tetragonal Ba$_2$RuTaO$_6$ (P4/mmm, tetragonal) was studied in PET-OMat-S (machine-learned potential), where its G$_H$ equals 87.68 GPa, its Young's modulus (Voigt–Reuss–Hill average) equals 222.0 GPa, its C$_{11}$ equals 292.4 GPa, its C$_{12}$ equals 118.5 GPa, its C$_{13}$ equals 78.37 GPa and its C$_{33}$ equals 289.6 GPa.
Ba2SrTi3O9 (Amm2) (-0.5% biaxial strain in the (001) plane) was studied in DFT (PBEsol), where its longest O bond length in the first coordination shell equals 2.111 Å and its ε$_⊥$ (normal to the (001) plane) equals 0.312 %.
Within SevenNet-0 (machine-learned potential), trigonal Zn$_3$SeTe$_2$ (P3m1, trigonal) ((0001)-plane biaxial strain: +1%) is found to have a V/N of 27.9 A^3/atom.
Within r2SCAN meta-GGA, rhombohedral MnSiO$_3$ (R-3, rhombohedral) is found to have a V/N of 9.5 A^3/atom. In the lab, MnSiO3 (P-1) shows a volume of 11.60 Å³/atom (diffraction).
Within r²SCAN+rVV10, melonite (NiTe$_2$) ((0001)-plane biaxial strain: +2%) (remark: without LO-TO splitting) is found to have a highest-frequency Γ mode without LO–TO splitting of 212 1/cm.
hcp Al (P6$_3$/mmc, hexagonal) ((0001)-plane biaxial strain: +1%) was studied in rVV10, where its V/N equals 16.7 A^3/atom. Experiment gives unstrained Al (Fm-3m) a volume of 16.60 Å³/atom (diffraction).
Within PET-OMat-S (machine-learned potential), monoclinic Ag$_3$Cu$_3$Sn$_2$ (Pm, monoclinic) is found to have a V/N of 17.1 A^3/atom.
Within r2SCAN meta-GGA, tetragonal Mn$_5$CdSe (P4/mmm, tetragonal) (remark: doubtful: it includes the strain energy of another functional's geometry) is found to have a ΔH$_f$ of 0.11 eV per atom.